{"formula": "rhombohedral antimony", "xc": "DFT-PBE", "volume [Å³/atom]": 33, "experimental value": "volume 30.21 Å³/atom (299 K, diffraction)"}
{"formula": "Ba3Zr2SnO9", "sg": "P4/mmm", "xc": "rigid-ion Morse (force field)", "volume [Å³/atom]": 15}
{"formula": "B-niobium pentoxide", "sg": "C2/c", "case": "-1.5% uniaxial strain along [100]", "xc": "SevenNet-0 (machine-learned potential)", "volume [Å³/atom]": 13, "experimental value": "unstrained Nb2O5 (C2/c): volume 11.91 Å³/atom (diffraction)"}
{"formula": "Ca2TiMoO6", "sg": "Fm-3m", "xc": "DFT-PBE", "volume [Å³/atom]": 12}
{"formula": "Mg6Se5Te", "sg": "R3", "xc": "PET-OMAD-S (machine-learned potential)", "volume [Å³/atom]": 27}
{"formula": "Nb2C (diniobium carbide)", "sg": "P-3m1", "case": "+0.5% biaxial strain in the (0001) plane", "xc": "MACE-MPA-0 (machine-learned potential)", "volume [Å³/atom]": 14}
{"formula": "ordered TiS0.25Se1.75", "sg": "P3m1", "xc": "rev-vdW-DF2", "volume [Å³/atom]": 21}
{"formula": "Pb2ZrTiO6 (PZT 50/50)", "sg": "R3m", "xc": "MACE-MPA-0 (machine-learned potential)", "volume [Å³/atom]": 14}
{"formula": "PbSnAs2", "sg": "R3m", "xc": "DFT-PBE", "volume [Å³/atom]": 33}
{"formula": "Ba2SrZr3O9", "sg": "Cmmm", "case": "at 5 GPa", "xc": "DFT-PBEsol", "volume [Å³/atom]": 14}
{"formula": "MgIn3", "sg": "P4/mmm", "case": "started as Cmmm", "xc": "PBE+D3(BJ)", "volume [Å³/atom]": 24}
{"formula": "Ta2Re2SeTe7", "sg": "P3m1", "xc": "rVV10", "volume [Å³/atom]": 27}